Calculated properties

DFT (r2SCAN) run on monoclinic SrV2H7 (C2/c) finished: ΔEf = -0.40 eV atom⁻¹
DFT (r2SCAN) run on monoclinic Ba4CoS5 (P2_1/m) finished: ΔEf = -2.02 eV atom⁻¹
r²SCAN+rVV10 run on orthorhombic Mg2Ga2PN5 (Cmc2_1) finished: net magnetization = 0.00 Bohr magnetons per atom
DFT (r2SCAN) run on ZnGeN2 (I-42d), no spin finished: atomic volume = 11.3 Å³ per atom; vs experiment: ZnGeN2 (Pna21): volume 11.40 Å³/atom (diffraction)
DFT (r2SCAN) run on tetragonal SrPb(SeO4)2 (I-4) finished: bulk modulus B0 = 78 GPa
r²SCAN+rVV10 run on monoclinic MoO2Cl (Cm) finished: ΔEf = -1.69 eV atom⁻¹
r²SCAN+DMFT at 600 K with a fixed double counting, paramagnetic run on FePdAs (P4/nmm), double counting: fixed, bands: r2scan, kelvin: 600 finished: PM-state E_gap (DMFT) = 0.0 eV, largest long-lived local moment along one axis in paramagnetic DMFT = 0.89 μB, largest equal-time local moment along one axis in DMFT = 1.90 μB
DFT (r2SCAN) run on orthorhombic SrMg2Ge (Cmcm) finished: net magnetization = 0.00 Bohr magnetons per atom
hybrid DFT (HSE06) run on triclinic Be3(BO3)(CO3)(OH) (P1) finished: atomic volume = 8.9 Å³ per atom
DFT (r2SCAN) run on tetragonal BaCo8RuSi4 (I4/mcm) (remark: the magnetic order is undecided) finished: net magnetization = 0.60 Bohr magnetons per atom
DFT (r2SCAN) run on orthorhombic VMn2C(101) surface (Pnma) finished: vacuum work function = 3.86 eV
DFT (r2SCAN) run on orthorhombic SrAl3B (Amm2) finished: ΔEf = -0.29 eV atom⁻¹
r²SCAN+rVV10 run on monoclinic SiSb4 (P2_1/m) finished: atomic volume = 28.5 Å³ per atom
PBEsol+DMFT at 600 K with a fixed double counting, paramagnetic run on Sc3Co8Ni12P6 (Fm-3m), double counting: fixed, bands: pbesol, kelvin: 600 finished: PM-state E_gap (DMFT) = 0.0 eV, m*/m_band (DMFT) = 1.44, Sommerfeld parameter γ per f.u. in dynamical mean-field theory (DMFT) = 61.4 mJ/(mol K²), largest long-lived local moment along one axis in paramagnetic DMFT = 0.23 μB, largest equal-time local moment along one axis in DMFT = 1.38 μB
r²SCAN+D4 run on rhombohedral sulphur (S) (R-3), (14-50) facet finished: specific surface energy = 0.17 J m⁻²
hybrid DFT (HSE06) run on orthorhombic Ni2PtO4 (Cmmm) finished: net magnetization = 0.00 Bohr magnetons per atom
DFT (r2SCAN) run on trigonal Pd2Al3O7 (P3) finished: bulk modulus B0 = 212 GPa
r²SCAN+rVV10 run on monoclinic LaCu3O2(CO3) (P2_1/c) finished: atomic volume = 12.3 Å³ per atom
r²SCAN+rVV10 run on CrMnAsF (Pmmn) finished: ρ = 5.65 g cm⁻³, energy relative to competing phases = 43 meV atom⁻¹, atomisation energy per atom = 4.06 eV atom⁻¹, D(EF) = 0.16 per eV per atom
DFT (r2SCAN) run on monoclinic Ga5Ge3 (Pm) finished: ρ = 5.64 g cm⁻³, energy relative to competing phases = 38 meV atom⁻¹, atomisation energy per atom = 3.19 eV atom⁻¹, D(EF) = 0.18 per eV per atom
DFT (r2SCAN) run on monoclinic LiMnMoO4F (Cc) finished: ρ = 3.77 g cm⁻³, energy relative to competing phases = 65 meV atom⁻¹, atomisation energy per atom = 5.18 eV atom⁻¹
r²SCAN+U run on YMnO2(BO3) (Pmmn) finished: net magnetization = 0.00 Bohr magnetons per atom
DFT (r2SCAN) run on orthorhombic CaMoO3(121) surface finished: specific surface energy = 1.41 J m⁻²
r²SCAN+U run on monoclinic BaCaVO(PO4)2 (P2_1/c) finished: ΔEf = -2.99 eV atom⁻¹